With r2SCAN+rVV10, we obtain for ZrPdS₄ (space group P2/m, No. 10) ((100) in-plane biaxial strain of -1.2%) (remark: without LO-TO splitting) a highest optical phonon frequency at Γ of 343 cm^-1.
Calculations on ZnHgS₂ (space group P3m1, No. 156) with GGA-PBE (remark: without LO-TO splitting) yield a highest optical phonon frequency at Γ of 307 cm^-1.
With SevenNet-l3i5 (machine-learned potential), we obtain for Cu₆GeGa (space group Pmm2, No. 25) (remark: without LO-TO splitting) a highest optical phonon frequency at Γ of 230 cm^-1.
Calculations on AgBSi (space group P6₃/mmc, No. 194) with MACE-MPA-0 (machine-learned potential) (remark: doubtful: it relaxed to a cell whose proportions differ from the given one's by over 8%; without LO-TO splitting) yield a highest optical phonon frequency at Γ of 700 cm^-1.
With MACE-MPA-0 (machine-learned potential), we obtain for Pb2TiSnO6 (space group Pmm2) (remark: without LO-TO splitting) a highest optical phonon frequency at Γ of 701 cm^-1.
Calculations on wurtzite HgS (space group P6₃mc, No. 186) (under uniaxial strain of -1.2% in the [112̄0] direction) with GGA-PBE (remark: without LO-TO splitting) yield a highest optical phonon frequency at Γ of 266 cm^-1. Experimentally, unstrained HgS (cinnabar, P3121) has a highest zone-centre phonon of 347.6 cm⁻¹ (powder, Raman spectroscopy).
With GGA-PBEsol, we obtain for CdAs2O6 (space group P-31m) (+3% biaxial strain in the (0001) plane, other dimensions held) (remark: without LO-TO splitting) a highest optical phonon frequency at Γ of 686 cm^-1.
Calculations on zinc-blende GaBi (space group F-43m) with GGA-PBEsol (remark: without LO-TO splitting) yield a highest optical phonon frequency at Γ of 180 cm^-1.
Calculations on zinc blende GaN (space group F4̄3m, No. 216) (under 3 GPa) with Stillinger-Weber (force field) (remark: without LO-TO splitting) yield a highest optical phonon frequency at Γ of 877 cm^-1. In the lab, GaN (F-43m) at ambient pressure shows a highest zone-centre phonon of 552 cm⁻¹.
With GGA-PBE, we obtain for α-NaOH (space group Cmcm) (remark: without LO-TO splitting) a highest optical phonon frequency at Γ of 3717 cm^-1.
Calculations on Na₃ZrF₈ (space group Cmcm, No. 63) with SevenNet-l3i5+D3(BJ) (machine-learned potential) (remark: without LO-TO splitting) yield a highest optical phonon frequency at Γ of 578 cm^-1.
Calculations on InGa₃P₄ (space group R3m, No. 160) ((0001) in-plane biaxial strain of +3%) with GGA-PBEsol (remark: without LO-TO splitting) yield a highest optical phonon frequency at Γ of 366 cm^-1.
Calculations on K₂GeF₆ (space group P3̄m1, No. 164) (under uniaxial strain of -0.5% in the [0001] direction) with GGA-PBEsol (remark: without LO-TO splitting) yield a highest optical phonon frequency at Γ of 582 cm^-1. When unstrained K2GeF6 (P-3m1) is measured, the highest zone-centre phonon is 630 cm⁻¹ (powder, Raman).
With MACE-MPA-0 (machine-learned potential), we obtain for GeSi₂ (space group I4̄m2, No. 119) ((001) in-plane biaxial strain of +0.5%) (remark: without LO-TO splitting) a highest optical phonon frequency at Γ of 390 cm^-1.
With SevenNet-0 (machine-learned potential), we obtain for Ti₄Ga₂CN (space group P3̄m1, No. 164) (remark: without LO-TO splitting) a highest optical phonon frequency at Γ of 560 cm^-1.
With GGA-PBEsol, we obtain for SnGeC₆ (space group P4̄2m, No. 111) (remark: without LO-TO splitting) a highest optical phonon frequency at Γ of 981 cm^-1.
Calculations on CaSrHf₂O₆ (space group Amm2, No. 38) with MACE-MPA-0 (machine-learned potential) (remark: without LO-TO splitting) yield a highest optical phonon frequency at Γ of 804 cm^-1.
Calculations on cooperite (PtS) (+1.5% biaxial strain parallel to (001), zero out-of-plane strain) with r²SCAN (remark: without LO-TO splitting) yield a highest optical phonon frequency at Γ of 457 cm^-1.
Calculations on 4H-ZnS (space group P6₃mc, No. 186) with GGA-PBEsol (remark: without LO-TO splitting) yield a highest optical phonon frequency at Γ of 338 cm^-1. As measured, ZnS (F-43m) has a highest zone-centre phonon of 277 cm⁻¹ (Raman scattering at room temperature).
With GFN1-xTB (tight binding), we obtain for Ge₄C (space group C2/m, No. 12) (remark: without LO-TO splitting) a highest optical phonon frequency at Γ of 508 cm^-1.
With GGA-PBE, we obtain for Ru₂GeSi (space group P2₁, No. 4) (under uniaxial strain of +1.5% in the [010] direction) (remark: without LO-TO splitting) a highest optical phonon frequency at Γ of 410 cm^-1.
Calculations on C (space group Fd3̄m, No. 227) with GGA-PBEsol (remark: without LO-TO splitting) yield a highest optical phonon frequency at Γ of 1306 cm^-1. As measured, C (Fd-3m) has a highest zone-centre phonon of 1332 cm⁻¹ (diamond, single crystal, Raman).
Calculations on rock-salt SrSe (space group Fm-3m) with rSCAN (remark: without LO-TO splitting) yield a highest optical phonon frequency at Γ of 137 cm^-1. Measurements on it find a zone-centre TO phonon of 141 cm⁻¹.
With r²SCAN, we obtain for NaLaZr2O6 (space group Imm2) (+3.6% biaxial strain in the (001) plane) (remark: without LO-TO splitting) a highest optical phonon frequency at Γ of 757 cm^-1.